We ran r²SCAN on orthorhombic CrAl$_6$ [Cmcm] and found that its bulk elastic modulus is 92 GPa.

We ran r²SCAN on triclinic ordered NiGe$_{0.125}$Si$_{0.875}$ [P$\bar{1}$] and found that its density is 6.35 g/cm³, its signed distance to the hull of all other phases (positive above) is 12 meV/atom, its crystal binding energy relative to isolated atoms is 5.06 eV atom⁻¹ and its Fermi-level density of states is 0.26 per eV per atom.

We ran r²SCAN+U on orthorhombic CuFeO$_3$ [Cmmm] and found that its formation energy per atom is -1.14 eV atom⁻¹.

We ran r²SCAN on orthorhombic TaNiSi [Pnma] and found that its net spin moment is 0.00 μB/atom.

When orthorhombic CaVO$_3$ [Pnma] is calculated with r²SCAN, the density is 4.33 g/cm³, the signed distance to the hull of all other phases (positive above) is -14 meV/atom and the crystal binding energy relative to isolated atoms is 6.08 eV atom⁻¹. In experiments on CaVO3 (Pnma), the density is 4.291 g/cm³ (perovskite type, X-ray cell volume).

We ran Boltzmann equation in r²SCAN, with K's mass set to 85.5 on KLaTe2 [R-3m] (temperature: 300, mass of: K, mass: 85.5) and found that its average lattice thermal conductivity at room temperature (BTE, r2SCAN) with the atomic mass of one element changed is 2.16 W/m·K, its lattice thermal conductivity along the most conductive direction at room temperature (BTE, r2SCAN, atomic mass of one element changed) is 2.58 W/m·K, its lattice thermal conductivity along the least conductive direction at room temperature (BTE, r2SCAN, one element's atomic mass modified) is 1.32 W/m·K, its ratio of κ$_{ph}$ along the most conductive direction to that along the least conductive at room temperature with one element assigned a different mass (Boltzmann transport, r²SCAN meta-GGA) is 1.95, its orientationally averaged lattice thermal conductivity κ$_l$ at room temperature with monoisotopic elements and mass substitution on one species (Peierls–Boltzmann equation, r2SCAN) is 2.18 W/m·K and its average phonon linewidth-to-frequency ratio at room temperature from the r2SCAN Boltzmann transport equation with the mass of one element modified is 1.64 %.

When monoclinic Ni$_3$Sn$_4$ [C2/m] is calculated with r²SCAN, the V/N is 17.7 A^3/atom. Experimentally, Ni3Sn4 (C2/m) has a volume of 17.86 Å³/atom (diffraction).

We ran r²SCAN on Dy11Ni4In9 [Cmmm] and found that its formation energy per atom is -0.63 eV atom⁻¹.